DFT results

UNi5 (F-43m), +3% biaxial strain in the (111) plane / r2SCAN meta-GGA (remark: without LO-TO splitting) / highest optical phonon frequency at Γ: 391 cm-1
NiAg<sub>2</sub>CuSn<sub>2</sub> (Immm) / r2SCAN meta-GGA (remark: doubtful: it includes the strain energy of another functional's geometry) / E<sub>f</sub>: 0.1 eV/atom
L12 Fe3Pt (Pm-3m), +3% uniaxial strain along [110] / MACE-MPA-0 (machine-learned potential) / average volume per atom: 13 Å3/atom; vs experiment: unstrained Fe3Pt (Pm-3m): volume = 12.97 Å³/atom (diffraction)
FeZn<sub>6</sub> (Fm-3m), +3% biaxial strain in the (111) plane, other dimensions held / EV93 / net magnetic moment μ: 0.2 μB per atom
Hf<sub>2</sub>Ni<sub>6</sub>B (Fm-3m) / DFT (PBEsol) / density of states within about 0.2 eV of the Fermi energy: 0.716 states/eV per atom
iron digermanide (FeGe<sub>2</sub>) (I4/mcm) / CHGNet 0.3.0 (machine-learned potential) / average volume per atom: 14 Å3/atom
Sc<sub>2</sub>Y<sub>2</sub>GaSb<sub>5</sub> (R-3m) / DFT-LDA (remark: doubtful: it includes the strain energy of another functional's geometry) / E<sub>f</sub>: -0.8 eV/atom
ZrSnMoO<sub>6</sub> (Cm) / r2SCAN meta-GGA / ρ: 6.542 g/cm³ / mean nearest-neighbor separation: 2.065 Å / cell length a: 15.40 Å / b-axis lattice constant: 3.291 Å / cell length c: 4.164 Å / cell angle beta (conventional cell): 104.9 °
NbAg<sub>2</sub> (P6/mmm) / r2SCAN meta-GGA / average volume per atom: 17 Å3/atom
CsInTlBi (R3m), on the lattice of CsLiTlBi / HSE06 hybrid DFT / calculated energy band gap: 0.4 eV
Hf<sub>2</sub>NbSb (Ama2) / PET-OMAD-S (machine-learned potential) / E<sub>f</sub>: -0.3 eV/atom
Ba3SnO4 (Amm2) / DFT (PBEsol) / E<sub>f</sub>: -2.4 eV/atom
SrHfFe4Ge4 (C2/m, No. 12) / DFT (PBEsol) / E<sub>f</sub>: -0.3 eV/atom
RhTeCl (C2/m), +2.4% shear strain between [001] and [010] / r²SCAN+D3(BJ) / m<sub>h</sub>* (harmonic average over directions): 1.212 m0 / strain-induced change in total energy: 1.324 meV per atom / σ<sub>shear</sub>: 0.759 GPa
Al3B4N7 (R3m), -0.5% uniaxial strain along [11-20] / DFT (PBEsol) / m<sub>h</sub>* (harmonic average over directions): 0.962 m0 / strain-induced change in total energy: 0.276 meV per atom / uniaxial stress (tension positive): -2.077 GPa
neptunium dodecaboride (NpB<sub>12</sub>) (Fm-3m) / PET-OMat-S (machine-learned potential) / average volume per atom: 8 Å3/atom
CrAu5 (C2/m), +2% uniaxial strain along [001] / DFT (PBEsol) / cell length a: 4.977 Å / b-axis lattice constant: 8.482 Å / cell length c: 5.061 Å / ρ: 17.20 g/cm³ / mean nearest-neighbor separation: 2.809 Å / shortest Au–X distance (X in the first shell): 2.776 Å
CaBiF<sub>6</sub> (P3) / r2SCAN meta-GGA (remark: doubtful: it includes the strain energy of another functional's geometry) / relative energy vs. R-3 ordering: 16.18 meV per atom
W<sub>3</sub>Co<sub>2</sub>Al<sub>3</sub> (P-62m), +2.4% biaxial strain in the (11-20) plane, other dimensions held / r²SCAN+SOC / density of states within about 0.2 eV of the Fermi energy: 0.633 states/eV per atom / strain-induced change in total energy: 24.12 meV per atom / mean biaxial stress (tension positive): 10.64 GPa
Pd2Ag2Sn3 (Amm2) / r2SCAN meta-GGA (remark: doubtful: it includes the strain energy of another functional's geometry) / E<sub>f</sub>: -0.1 eV/atom
BaNiPdP<sub>4</sub> (I-4m2) / SevenNet-l3i5 (machine-learned potential) / E<sub>f</sub>: -0.7 eV/atom
Ga<sub>3</sub>Al<sub>2</sub>N<sub>4</sub>Sb (Cm), +2% biaxial strain in the (001) plane / DFT (PBEsol) / density of states within about 0.2 eV of the Fermi energy: 0.190 states/eV per atom / mean biaxial stress (tension positive): 3.437 GPa
Sr<sub>2</sub>Co<sub>3</sub>Sb<sub>4</sub> (P-4m2) / PET-OMat-S (machine-learned potential) (remark: without LO-TO splitting) / highest optical phonon frequency at Γ: 260 cm-1
Hg<sub>5</sub>ZnS<sub>4</sub>Te<sub>2</sub> (P3m1) / Stillinger-Weber (force field) / elastic stiffness c44: 17.86 GPa / Hill-averaged Poisson ratio: 0.367 / longitudinal sound velocity v<sub>l</sub> (polycrystalline): 3.447 km s⁻¹ / isotropic aggregate V<sub>S</sub>: 1.580 km s⁻¹ / elastic-constant Debye temperature T<sub>D</sub>: 178.0 K